Calculated properties

When HfZrN2 [P3m1] is calculated with optB88-vdW (remark: doubtful: it includes the strain energy of another functional's geometry), the formation energy is -2.06 eV/atom. We ran EAM (force field) on CoCu [P-6m2] (remark: without LO-TO splitting) and found that its maximum zone-center phonon frequency (no LO-TO splitting) is 294 cm^-1. When the V_C^× defect (site 2 of 2) in orthorhombic ordered Ge0.5Si2.5C [Pmm2, No. 25] (32-site supercell) is calculated with PBE, the mean density of states in a window of roughly ±0.4 eV centred on EF is 0.165 states/eV per atom. We ran PBE on tetragonal MnCuInAl [P4mm, No. 99] and found that its lowest zone-center optical phonon frequency (negative if imaginary) is 99.11 cm^-1. We ran r2SCAN+D3(BJ) on orthorhombic K2SeS2 [Cmc21, No. 36] and found that its low-frequency dielectric constant is 7.5. We ran LAK on the Fe_Al defect (site 2 of 4) in trigonal ordered AlSe0.75S0.25 [P3m1, No. 156] (1 in every 16 substituted) (remark: doubtful) and found that its net spin magnetisation per cell is 5 Bohr magnetons. We ran PET-OMat-S (machine-learned potential) on orthorhombic Hf2TiCN2 [Imm2, No. 44] and found that its G_VRH is 157.0 GPa, its E_Hill is 388.2 GPa, its Voigt-Reuss-Hill Poisson ratio ν_VRH is 0.236, its polycrystalline longitudinal sound velocity is 6.469 km/s, its S-wave velocity of the polycrystalline material is 3.802 km/s and its Debye temperature from elastic constants is 558.5 K. We ran rev-vdW-DF2 on the (010) face of monoclinic ordered ZrSi0.5Ge0.5 [P21/m, No. 11] (thickness t = 7.7 Å) (remark: doubtful: it includes the strain energy of another functional's geometry) and found that its surface energy per unit area is 1.89 J/m2. When SiO2 (amorphous) is measured, the mean surface energy is 0.26 J/m² (siloxane (Si-O-Si) surface). When the (101) face of rutile-type silica (thickness t = 9.0 Å) is calculated with PBE+D4 (remark: doubtful: it includes the strain energy of another functional's geometry), the surface energy per unit area is 2.36 J/m2. We ran TPSS on orthorhombic Li3NbTe2S2 [Cmm2, No. 35] and found that its volume is 32.6 Å3/atom. We ran r2SCAN on tetragonal ordered PbZr0.5Ti0.5O3 [P4mm, No. 99] and found that its calculated bandgap energy is 2.75 eV. In experiments on Cs2HfCl6 (Fm-3m), the optical gap is 5.6 eV (powder, photoluminescence excitation maximum of the intrinsic 375 nm emission). When cubic cesium hafnium chloride [Fm-3m, No. 225] is calculated with HSE06@PBE, the calculated width of the largest electronic gap close to EF is 5.754 eV and the calculated HOMO-LUMO energy gap ΔEHL is 5.754 eV. We ran LDA on trigonal ordered MoS0.25Se0.25Te1.5 [P3m1, No. 156] and found that its calculated HOMO-LUMO energy gap ΔEHL is 0.022 eV. When an isolated sheet of monoclinic Sn3S4Se2 [C2/m, No. 12] (2 layers thick) is calculated with PBE+D3(BJ), the electron affinity χ is 5.21 eV. When Cd5S3Se2 [I-4m2] is calculated with r2SCAN, the volume is 26.8 Å3/atom. In experiments on PbSnS2 (Pnma), the optical gap is 1.05 eV. We ran GLLB-SC on orthorhombic PbSnS2 [Amm2, No. 38] and found that its calculated bandgap energy is 1.34 eV.